DFT results

| crystal | space group | system | theory | remark | result | experiment |
|---|---|---|---|---|---|---|
| Ca7MgSeSTe6 | Pm | - | DFT-r2SCAN | - | atomic volume 36.6 Å³/atom | - |
| NiSi | I4_1/amd | - | DFT-HSE06 | - | atomic volume 11.0 Å³/atom | NiSi (Pnma): volume = 12.09 Å³/atom (diffraction) |
| Y3AsS2 | P-3m1 | - | DFT-r2SCAN | - | near-Fermi-level density of states (DOS, window half-width ≈ 0.2 eV) 0.364 states/eV per atom; intraband plasma frequency ω_p (isotropic average) 4.911 eV; free-carrier plasma energy in the ab plane 5.030 eV; Drude plasma frequency for light polarized along c 4.662 eV; orientation-averaged ρλ product 16.21 10⁻¹⁶ Ω m²; basal-plane resistivity scaling figure of merit (ρ_0λ) 15.19 10⁻¹⁶ Ω m² | - |
| Ca4Te3O | Pm-3m | - | PET-MAD-S 1.6 (machine-learned potential) | - | B_0 44 GPa | - |
| Ga3AlP3Sb | Amm2 | - | GFN1-xTB (tight binding) | - | arithmetic mean of the Voigt and Reuss shear moduli 33.13 GPa; VRH Young's modulus 85.42 GPa; Poisson's ratio (Voigt–Reuss–Hill average) 0.289; Vickers hardness H_V from an empirical formula 5.003 GPa; longitudinal sound velocity v_l (polycrystalline) 5.280 km/s; v_t (polycrystal) 2.876 km/s | - |
| VTe2 | R3m | - | rVV10 | without LO-TO splitting | highest optical phonon frequency at Γ 270 cm-1 | - |
| In8SnPb | C2/m | -2.4% (010) biaxial strain | HSE12s | doubtful: the k-mesh, or the interpolation on it, may be too coarse | E_strain 4.830 meV/atom | - |
| zincblende HgTe | - | +1% [111] uniaxial strain | rev-vdW-DF2 | - | atomic volume 37.2 Å³/atom | unstrained HgTe (F-43m): volume = 34.01 Å³/atom (diffraction) |
| LaMo2Si2C | P4/mmm | - | DFT-r2SCAN | - | a-axis length 4.236 Å; lattice constant c 5.480 Å; density ρ 6.739 g/cm³; mean distance to the closest neighbouring atom 2.338 Å; shortest La nearest-neighbour distance 2.740 Å; distance from lanthanum to the furthest atom in its first coordination sphere 2.740 Å | - |
| WC-type MoN | P-6m2 | - | MS2 | - | theoretical bandgap 0.00 eV | MoN (phase not stated): band gap = 0 eV (a metal, no gap) |
| PdAuNiSn | P3m1 | - | DFT-HSE06 | - | atomic volume 18.1 Å³/atom | - |
| Ta10VMo | C2/m | - | DFT-HSE06 | - | atomic volume 17.5 Å³/atom | - |
| SrPbTeO6 | P312 | applied [0001]–[11-20] shear of +3% | DFT-r2SCAN | - | theoretical smallest direct gap 2.446 eV | - |
| BaMg2O3 | Immm | +1.6% (100) biaxial strain | PET-OMat-S (machine-learned potential) | - | directionally averaged lattice thermal conductivity κ_L at room temperature 7.023 W m-1 K-1; isotopically pure lattice thermal conductivity κ_pure at room temperature, averaged over x, y and z 7.122 W m-1 K-1 | - |
| WTiSi4 | P4/nmm | - | DFT-r2SCAN | - | near-Fermi-level density of states (DOS, window half-width ≈ 0.4 eV) 0.342 states/eV per atom | - |
| Sn3Se2Te | P21/m | - | DFT-PBEsol | - | arithmetic mean of the Voigt and Reuss shear moduli 31.06 GPa; VRH Young's modulus 77.79 GPa; Poisson's ratio (Voigt–Reuss–Hill average) 0.252; longitudinal sound velocity v_l (polycrystalline) 3.831 km/s; v_t (polycrystal) 2.205 km/s; Debye temperature (elastic) 240.7 K | - |
| MgTiNi2 | Fm-3m | - | DFT (LDA) | - | atomic volume 12.7 Å³/atom | - |
| ScSbSe | I4/mmm | - | SOGGA11 | doubtful: the k-mesh, or the interpolation on it, may be too coarse | near-Fermi-level density of states (DOS, window half-width ≈ 0.2 eV) 0.083 states/eV per atom | - |
| IrBiS | Pca21 | on the lattice of IrSbS | DFT-r2SCAN | - | mean distance to the closest neighbouring atom 2.444 Å; mean distance between the bismuth site and the 4 closest atoms 2.640 Å | - |
| Hf4CoAg | P4/mmm | - | DFT-r2SCAN | without LO-TO splitting | highest optical phonon frequency at Γ 172 cm-1 | - |
| Fr2NaGaCl5F | I4mm | applied [110]–[001] shear of +1.8% | DD-r2SCANH | - | theoretical smallest direct gap 6.400 eV | - |
| BaHN | I4mm | - | SevenNet-l3i5 (machine-learned potential) | - | arithmetic mean of the Voigt and Reuss shear moduli 20.26 GPa; VRH Young's modulus 50.98 GPa; second-order elastic constant C11 63.83 GPa; second-order elastic constant C12 15.74 GPa; second-order elastic constant C13 17.60 GPa; second-order elastic constant C33 91.08 GPa | - |
| B2AsN | P-4m2 | +1% (001) biaxial strain | DFT-HSE06 | - | atomic volume 9.6 Å³/atom | - |
| trigonal Se | P3_121 | ε_biax = -2.25% in the (10-10) plane, all other strains zero | rVV10 | without LO-TO splitting | highest optical phonon frequency at Γ 199 cm-1 | unstrained Se (trigonal, P3121): highest zone-centre phonon = 237 cm⁻¹ (A1 mode, Raman scattering) |